Calculated properties

- Ge1 Pb2 Pd3 (space group R-3m): SevenNet-0 (machine-learned potential) lowest zone-centre optic mode frequency (negative when imaginary) -34.80 1/cm
- Na3 Nb1 S4 (space group P-43m): SevenNet-l3i5 (machine-learned potential) lowest zone-centre optic mode frequency (negative when imaginary) 42.23 1/cm
- InAl2BAs4 (space group R3m): PET-MAD-S 1.6 (machine-learned potential) lowest zone-centre optic mode frequency (negative when imaginary) 45.64 1/cm
- Al4 As3 P1 (space group Cm): GGA-PBEsol lowest zone-centre optic mode frequency (negative when imaginary) 70.39 1/cm, average high-frequency dielectric constant 9.245, polarization-averaged long-wavelength refractive index 3.041
- trigonal Te (space group P3_121), biaxial ε_∥ = +3.6%, (0001) plane: LDA lowest zone-centre optic mode frequency (negative when imaginary) 85.30 1/cm
- Se1 Sn2 Te1 (space group R-3m): r²SCAN lowest zone-centre optic mode frequency (negative when imaginary) -49.53 1/cm
- C4 Si3 Ta1 (space group Cm): PET-OMAD-S (machine-learned potential) lowest zone-centre optic mode frequency (negative when imaginary) 148.7 1/cm
- 2H-CuGaO2 (space group P63/mmc): GGA-PBEsol lowest zone-centre optic mode frequency (negative when imaginary) 47.61 1/cm
- Mo1 O1 S1 (space group F-43m): PET-OMat-S (machine-learned potential) lowest zone-centre optic mode frequency (negative when imaginary) 305.7 1/cm
- 2H delafossite AlCuO2: GGA-PBE lowest zone-centre optic mode frequency (negative when imaginary) 72.00 1/cm, average high-frequency dielectric constant 5.510, polarization-averaged long-wavelength refractive index 2.347, birefringence (n_e − n_o) -0.308 [measured: AlCuO2 (R-3m): electronic permittivity 3.6 (single crystal, along c, refractive index from interference fringes)]
- alpha-Ti, biaxial ε_∥ = +0.5%, (0001) plane: GGA-PBEsol lowest zone-centre optic mode frequency (negative when imaginary) 124.5 1/cm
- cubic AlAs, [001] axis strained uniaxially by +1.5%: PBE+D3(BJ) lowest zone-centre optic mode frequency (negative when imaginary) 356.3 1/cm, average high-frequency dielectric constant 9.363 [measured: unstrained AlAs (zincblende, F-43m): electronic permittivity 8.18]
- Mo1 Re1 S4, atomically thin sheet, biaxially strained in plane by +1.6%: PET-OMAD-S (machine-learned potential) lowest zone-centre optic mode frequency (negative when imaginary) 96.32 1/cm
- CrN (space group P63/mmc), on the lattice of WN: PET-OMat-S (machine-learned potential) lowest zone-centre optic mode frequency (negative when imaginary) -463.0 1/cm
- Ga2 In1 Sb3 (space group C222): PET-OMat-S+D3(BJ) (machine-learned potential) lowest zone-centre optic mode frequency (negative when imaginary) 36.20 1/cm
- N8 Si5 Ti1 (space group I-4): MACE-MPA-0 (machine-learned potential) lowest zone-centre optic mode frequency (negative when imaginary) 131.1 1/cm
- Ni5 Pd1 Sn2 (space group Pmm2): PET-OMat-S (machine-learned potential) lowest zone-centre optic mode frequency (negative when imaginary) 89.45 1/cm
- Mo1 S2 Te2 W1 (space group P-6m2), uniaxially strained by +1% along [0001], zero transverse strain: PET-OMAD-S+D3(BJ) (machine-learned potential) lowest zone-centre optic mode frequency (negative when imaginary) 33.77 1/cm
- zinc-blende ZnSe (space group F-43m), biaxial ε_∥ = -0.75%, (110) plane: GGA-PBEsol lowest zone-centre optic mode frequency (negative when imaginary) 212.0 1/cm
- spinel Hf3N4: GGA-PBE lowest zone-centre optic mode frequency (negative when imaginary) 63.19 1/cm
- In1 N2 Sc1 (space group C2/m): SevenNet-l3i5+D3(BJ) (machine-learned potential) lowest zone-centre optic mode frequency (negative when imaginary) 109.1 1/cm
- Nb1 O5 Ta1 (space group Pm), biaxial ε_∥ = +2.4%, (001) plane: GGA-PBEsol lowest zone-centre optic mode frequency (negative when imaginary) -332.2 1/cm
- NaCl-type InTe, biaxial ε_∥ = +0.5%, (001) plane: SevenNet-0 (machine-learned potential) lowest zone-centre optic mode frequency (negative when imaginary) 44.10 1/cm
- Cd1 S3 Se1 Zn3 (space group Pm): PET-MAD-S 1.6 (machine-learned potential) lowest zone-centre optic mode frequency (negative when imaginary) 49.57 1/cm